Calculated properties

TlBiS<sub>2</sub> (R-3m, #166), 2 GPa
functional: r2SCAN
remark: doubtful
static k value: 76.8

HfPt4Se9Te (P3m1), +2.4% biaxial strain in the (0001) plane, other dimensions held
functional: rVV10
remark: without LO-TO splitting
top zone-centre optical mode: 206 cm^-1

Nb<sub>3</sub>VPt<sub>6</sub>Zn<sub>2</sub> (I4mm, #107)
functional: SevenNet-0 (machine-learned potential)
E<sub>f</sub>: -0.57 eV atom⁻¹

Kr (Pm-3n, #223), 3 GPa
functional: ωB97X
calculated min. direct gap: 12.91 eV
experiment: Kr (solid, Fm-3m) at ambient pressure: band gap 11.7 eV (from Wannier series limit, n=2 and 3 lines, optical exciton series)

PbSnSSe (R3m, #160), 1.5 GPa
functional: r2SCAN
remark: without LO-TO splitting
top zone-centre optical mode: 192 cm^-1

InGa<sub>3</sub>BAs<sub>5</sub> (Cm, #8)
functional: PBEsol
E<sub>f</sub>: -0.14 eV atom⁻¹

BaSr<sub>3</sub>Ag<sub>4</sub>Se<sub>6</sub> (Cm, #8)
functional: HSE06
alloy formation enthalpy from the C2/m parent compounds Ba<sub>2</sub>Ag<sub>2</sub>Se<sub>3</sub> and Sr<sub>2</sub>Ag<sub>2</sub>Se<sub>3</sub>: -7.010 meV atom⁻¹

TaPt<sub>2</sub> (Immm, #71)
functional: HSE06
volume: 15.7 A^3/atom
experiment: TaPt2 (Cmcm): volume 15.90 Å³/atom (diffraction)

RbCu3SSe (P3m1), on the lattice of CsCu3SSe
functional: HSE03
calculated bandgap energy: 2.63 eV

YFe<sub>2</sub>Ga<sub>2</sub>C (P4/mmm, #123), (001) in-plane biaxial strain of +1.5%
functional: SOGGA
electronic density of states near the Fermi level (within about 0.2 eV): 0.720 states/eV per atom
E(ε) − E(0): 7.608 meV atom⁻¹
avg. in-plane stress (+ = tension): 5.878 GPa

Hf<sub>2</sub>ZrCo<sub>3</sub>Ni<sub>3</sub>Ga<sub>3</sub> (Imm2, #44)
functional: r2SCAN
remark: doubtful: the cells may be in different spin or electronic states, so their differences needn't come from the stated change
alloy formation enthalpy from the F-43m parent compounds HfCoNiGa and ZrCoNiGa: -57.98 meV atom⁻¹

Ga3P2As (C2/m)
functional: PBEsol
lattice parameter a: 13.08 Å
unit cell dimension b: 3.887 Å
cell length c: 11.05 Å
density: 4.543 g/cm^3
mean NN distance: 2.331 Å
angle between the a and c axes of the conventional cell: 115.8 degrees